HISS run on InPdSr (space group C2/m, #12) finished: cell volume per atom = 26 Å3/atom
PBEsol run on NaAgF6 (space group R-3) (remark: doubtful: two programs disagree under PBEsol) finished: birefringence (n_e − n_o) = 0.019
PET-OMAD-S (machine-learned potential) run on AuGa (space group I41/amd) finished: formation energy = -0.1 eV per atom
r²SCAN run on Be2Mg2Se3Te (space group R3m), -2% uniaxial strain along [1-100] (remark: without LO-TO splitting) finished: top zone-centre optical mode = 551 cm^-1
HSE06 run on CaSrNCl (space group P6₃mc, #186) finished: calculated minimum direct band gap = 3.346 eV
rev-vdW-DF2 run on CoAuP (space group F-43m, #216) finished: cell volume per atom = 15 Å3/atom
HSE06 run on TaRb₂FrO₄ (space group I-42m, #121) finished: calculated minimum direct band gap = 4.730 eV
rev-vdW-DF2 run on Zn₂BaP₂ (space group P-3m1, #164), fixed SrZn₂P₂ cell finished: calculated minimum direct band gap = 0.711 eV
r²SCAN run on BaB₂PbO₆ (space group R-3, #148) finished: cell volume per atom = 14 Å3/atom
PBEsol run on SnRu₃Hf₂ (space group P-3m1, #164) finished: bulk modulus K = 217 GPa
PBEsol run on In₄NAs₃ (space group Amm2, #38), -2.25% biaxial strain in (001), no Poisson relaxation finished: DOS near E_F (about ±0.2 eV) = 0.157 states/eV per atom, energy relative to the unstrained structure = 11.09 meV/atom, average of the two in-plane principal stresses (tension taken as positive) = -3.373 GPa
r²SCAN+rVV10 run on PtTeCl₂ (space group P2₁/m, #11) finished: cell volume per atom = 25 Å3/atom
PBEsol+DMFT run on InNi (space group P6/mmm, #191), fixed CuIn cell finished: largest persistent d-electron local moment in the paramagnet = 0.075 μB, max. d-shell μ_inst = 0.996 μB, QP mass enhancement = 1.369
PET-MAD-S 1.6 (machine-learned potential) run on Cs2KIn2I5 (space group C2/m) finished: G_VRH = 4.75 GPa, Young's modulus (Voigt–Reuss–Hill average) = 12.26 GPa, maximum phonon frequency at Γ (simulation cell) = 109.1 cm^-1, enthalpy of mixing ΔH_mix from the C2/m end members Cs₃In₂I₅ and K₃In₂I₅ = 1.660 meV/atom, Poisson's ratio (Voigt–Reuss–Hill average) = 0.291, polycrystalline P-wave velocity = 2.006 km s⁻¹
HSE06 run on TaVMoRu (space group P4mm), +1.5% biaxial strain in the (100) plane (remark: without LO-TO splitting) finished: top zone-centre optical mode = 321 cm^-1
r²SCAN run on CuIrLaCa (space group Amm2, #38) finished: DOS near E_F (about ±0.2 eV) = 0.533 states/eV per atom, Fermi-surface average of v_F = 4.190 10⁵ m/s, Drude plasma energy ħω_p averaged over directions = 3.679 eV, ρ × λ (directional average) = 18.29 10⁻¹⁶ Ω m²
CAM-B3LYP run on SrGeAs₂O₈ (space group C2/m, #12) finished: bulk modulus K = 73 GPa
SevenNet-0 (machine-learned potential) run on WTiSi₂ (space group Pmn2₁, #31) finished: formation energy = -0.5 eV per atom
r²SCAN+D3(BJ) run on PtHfS₃Te (space group P3m1, #156) finished: formation energy = -1.1 eV per atom
TPSS run on Al₂GaSb₃ (space group P31m, #157) (remark: doubtful: it includes the strain energy of another functional's geometry) finished: formation energy = -0.1 eV per atom
PET-MAD-S 1.6 (machine-learned potential) run on Bi₃GaHf₂ (space group P-4m2, #115) finished: second-order elastic constant C44 = 36.95 GPa, Poisson's ratio (Voigt–Reuss–Hill average) = 0.279, polycrystalline P-wave velocity = 3.316 km s⁻¹, transverse elastic wave velocity in the polycrystal = 1.836 km s⁻¹, Θ_D (elastic) = 210.6 K
PBEsol run on Co₈Pd (space group I4/mmm, #139), +1% biaxial strain parallel to (001) (remark: without LO-TO splitting) finished: top zone-centre optical mode = 280 cm^-1
r²SCAN run on Al₂Na₂OSe₃ (space group C2, #5) finished: directionally averaged hole effective mass (harmonic mean) = 1.147 m0
r²SCAN run on BaLaAuGa (space group F-43m) finished: DOS near E_F (about ±0.2 eV) = 0.726 states/eV per atom, Fermi-surface average of v_F = 4.906 10⁵ m/s
PBEsol run on ZnBeMgTe₃ (space group P3m1, #156) finished: bulk modulus K = 47 GPa
PBEsol run on HfNb₈ (space group I4/mmm, #139), fixed Nb₈V cell finished: calculated band gap = 0.0 eV
PET-OMat-S (machine-learned potential) run on Ta2RhRu (space group P4/mmm) finished: lowest optical phonon frequency at Γ (imaginary shown as negative) = 82.01 cm^-1
SevenNet-0+D3(BJ) (machine-learned potential) run on carbon dioxide (space group P4₂/mnm, #136), pressure: 2 GPa (remark: doubtful: it relaxed to a cell whose proportions differ from the given one's by over 8%) finished: cell volume per atom = 13 Å3/atom [experiment: CO2 (Pa-3) at ambient pressure: volume 14.82 Å³/atom (150 K, diffraction)]
r²SCAN run on NiCoB₂ (space group Amm2, #38), pressure: 4 GPa finished: EPC constant λ = 0.349, electron mean free path λ (300 K) = 6.374 nm
PBEsol run on NiCo3 (space group Pm-3m) finished: cell volume per atom = 10 Å3/atom
rVV10 run on AuAgGe₂Se₂S₄ (space group Cm, #8) finished: mean Ag–neighbor distance (4 nearest neighbors) = 2.619 Å, mean Au–neighbor distance (4 nearest neighbors) = 2.533 Å
HSE06 run on ZnBe₃Te₄ (space group P-43m, #215) finished: lowest optical phonon frequency at Γ (imaginary shown as negative) = 80.91 cm^-1